orthorhombic RuCoAl (Cmcm), (001) face, 6.4 Å film / LDA (remark: doubtful) / electron work function 4.88 eV
monoclinic Ba3LaO4 (C2/m), (010) face, 9.4 Å film / HSE06 / electron work function 2.50 eV
4Ha-TaSe2, 2D slab, 2 layers / LDA / electron work function 5.82 eV [measured: TaSe2 (P63/mmc): work function 5.5 eV (film, 4 layers, in-situ ultraviolet photoemission)]
monoclinic TiMo2S6 (Cm), 2D slab, 2 layers / LDA (remark: doubtful) / electron work function 6.24 eV
MgLaIrGe2 (I-4m2), (100) surface, 12.5 Å film / PBEsol / electron work function 3.66 eV
orthorhombic VIr, (100) face, 11.5 Å film / HSE06 / electron work function 4.70 eV
TiW3 (Immm), (010) surface, 8.9 Å film / r2SCAN / electron work function 4.78 eV
orthorhombic Nb8Fe (Fmmm), (001) face, 20.5 Å film / PBEsol / electron work function 4.64 eV
B11 TiAu (P4/nmm), (100) face, 8.3 Å film / HSE06 / electron work function 3.69 eV
tetragonal Sc3AuGa2 (P4/mmm), (110) face, 7.2 Å film / rev-vdW-DF2 / electron work function 4.14 eV
NiCu5 (P-3m1), (11-20) surface, 6.3 Å film / r2SCAN / electron work function 4.43 eV
tetragonal Sc5GeS4 (I4/m), (110) face, 11.7 Å film / HSE06 / electron work function 2.47 eV
tetragonal MgSc2Au2 (P4/mbm), (100) face, 19.1 Å film / MS-B86bl / electron work function 3.44 eV
orthorhombic PtAuAg2 (Pmm2), (110) face, 6.9 Å film / HSE06 (remark: doubtful: the k-mesh, or the interpolation on it, may be too coarse) / electron work function 4.83 eV
monoclinic MgTi5N6 (C2/m), (010) face, 4.5 Å film / HSE12s / electron work function 3.38 eV
LuAg4 (I4/m), (110) surface, 9.4 Å film / vdW-DF / electron work function 4.04 eV
monoclinic Pd2Au2AgCu2 (C2/m), (001) face, 5.9 Å film / HSE06 (remark: doubtful) / electron work function 4.42 eV
V2Ru (Cmcm), (001) surface, 10.5 Å film / r2SCAN / electron work function 4.73 eV
tetragonal LaPtRhGe2 (P4/nmm), (100) face, 8.5 Å film / r2SCAN+SOC / electron work function 4.04 eV
Mg2Rh, (110) film, about 11 Å thick, with In for the outermost Mg / r2SCAN / electron work function 4.45 eV
TaV5W6, (001) slab, about 13 Å thick ({110} on the underlying cubic axes) / HSE06 / electron work function 4.94 eV
Pt3Ni, (100) film, about 8 Å thick, with Co for the outermost Ni / HISS (remark: doubtful: the cells may be in different spin or electronic states, so their differences needn't come from the stated change) / electron work function 5.39 eV
tetragonal Pd2AuCu3 (P4/mmm), (110) face, 6.4 Å film / HSE12s / electron work function 4.92 eV
BaPdAgZn (R3m), (11-20) surface, 4.5 Å film / r2SCAN+D3(BJ)-ATM (remark: doubtful) / electron work function 3.27 eV
orthorhombic TeSe (P2_12_12_1), (010) face, 13.1 Å film / r2SCAN / electron work function 5.04 eV
cubic NiAlGe (F-43m), (110) face, 9.9 Å film / PBEsol / electron work function 4.71 eV
cubic MgRhPdZn (F-43m), (110) face, 6.4 Å film / vdW-DF-C09 / electron work function 4.32 eV
orthorhombic Ti5Co6Cu (Immm), (001) face, 12.1 Å film / HSE06 / electron work function 4.57 eV
NbRhNi2 (Pmmn), (001) surface, 13.8 Å film / r2SCAN-L / electron work function 4.54 eV
tetragonal MoPt (P4/mmm), (101) face, 11.3 Å film / PBEsol / electron work function 5.15 eV
tetragonal MgLaSn (P4/nmm), (100) face, 4.6 Å film / r2SCAN / electron work function 3.20 eV
orthorhombic HfRhSi (Pnma), (001) face, 11.1 Å film / r2SCAN / electron work function 3.75 eV